At the r²SCAN level, CoTh2Si3 in P6/mmm, no. 191 shows a G-modulus of 87 GPa and a tensile modulus of 213 GPa.

According to r²SCAN, ReCr5B4 in Amm2, no. 38 has a net magnetization of 0.00 μB per atom.

At the HSE level, Li3SbS4 in P-43m, no. 215 shows a formation energy of -0.93 eV/atom.

At the HSE level, Sc2Cs3Br9 in P-3m1, no. 164 shows a theoretical E_gap of 4.12 eV.

At the a test of r2SCAN's magnetic order (no splitting calculated) level, ScCrS3 in Pnma shows a mean AM spin splitting at the HSE06 level of 0.000 eV.

At the r²SCAN level, SnFe2Ti2 in P4/mbm, no. 127 shows a volume of 15.6 Å3/atom.

At the HSE level, TlCd2CsP2 in P4/nmm, no. 129 shows a theoretical E_gap of 1.10 eV.

At the r²SCAN level, VSrLiO4 in P21/c, no. 14 shows a volume of 13.6 Å3/atom.

At the r²SCAN level, Ba4LiB3N6 in Im-3m, no. 229 shows a volume of 17.3 Å3/atom.

At the r²SCAN level, PbIBr in Pnma, no. 62 shows a net magnetization of 0.00 μB per atom.

At the r2SCAN+D4 level, HgHCl in P4/nmm, no. 129 shows a net magnetization of 0.00 μB per atom.

At the r²SCAN level, GdNaO2 in R-3m, no. 166 shows a net magnetization of 0.00 μB per atom.

At the r²SCAN level, Rh5Mg3GdB in P2/m, no. 10 shows a volume of 15.0 Å3/atom.

At the r2SCAN+U level, Cr3In2O12 in R32, no. 155 shows a D_calc of 3.21 g/cm^3 and a signed distance to the hull of all other phases (positive above) of -4 meV/atom.

At the r2SCAN+rVV10 level, CsHgOBr in Cmcm shows a theoretical E_gap of 2.72 eV.

According to r²SCAN, UNiGa5 in P4/mmm has a volume of 17.3 Å3/atom. Measurements on it find a volume of 17.32 Å³/atom (diffraction).

At the HSE level, Cs5SbI2 in P4/mmm, no. 123 shows a theoretical E_gap of 0.47 eV.

At the r²SCAN level, TaInSr2O6 in R-3, no. 148 shows a D_calc of 7.00 g/cm^3, a signed distance to the hull of all other phases (positive above) of 6 meV/atom and an atomisation energy per atom of 6.07 eV/atom.

According to r2SCAN+U+rVV10, CrNa3Cl5 in Cmmm, no. 65 has a volume of 23.6 Å3/atom.

According to r²SCAN, Al3CoY3Ge2 in P-62m, no. 189 has a D_calc of 5.31 g/cm^3, a signed distance to the hull of all other phases (positive above) of -11 meV/atom, an atomisation energy per atom of 4.73 eV/atom and a DOS at E_F of 0.27 per eV per atom.

According to r2SCANh, Ag3F8 in P-1 has a volume of 14.1 Å3/atom. As measured, Ag3F8 (P21/c) has a volume of 13.71 Å³/atom (diffraction).

According to r2SCAN+D4, GaSe3S3Cl3 in C2/m, no. 12 has a net magnetization of 0.00 μB per atom.

At the r2SCAN+rVV10 level, ZnCdK4S4 in Pccm, no. 49 shows a formation energy of -1.22 eV/atom.

At the HSE level, FeCoNiO4 in Imma, no. 74 shows a net magnetization of 0.43 μB per atom.